Simulation summary

hexagonal GaInSeTe (P-6m2), +1.2% uniaxial strain parallel to [11-20] / PBE+D3 / mean atomic volume 31.1 A^3/atom
linnaeite (cobalt(II,III) sulfide), -1% (001) biaxial strain / PET-MAD-S 1.6 (machine-learned potential) / mean atomic volume 13.9 A^3/atom [expt.: unstrained Co3S4 (Fd-3m): volume 14.91 Å³/atom (diffraction)]
orthorhombic Ti3W4 (Fmmm), -0.8% uniaxial strain parallel to [001] / EAM (force field) / mean atomic volume 16.5 A^3/atom
AgCuAs2S2 (Pmc21), +1.6% uniaxial strain along [100] / PET-OMAD-S (machine-learned potential) / mean atomic volume 20.9 A^3/atom
rhombohedral C5Nb2Si3 (R3m) / PBE / mean atomic volume 12.0 A^3/atom
tetragonal Co3Fe2Ni3 (P-4m2) / SevenNet-0 (machine-learned potential) / mean atomic volume 11.1 A^3/atom
tetragonal GeHf2O8Si (I-4) / PBEsol / mean atomic volume 10.0 A^3/atom
tetragonal hafnium(IV) oxide, -2% (001) biaxial strain / PET-OMAD-S (machine-learned potential) / mean atomic volume 10.5 A^3/atom [expt.: unstrained HfO2 (P21/c): volume 11.53 Å³/atom (diffraction)]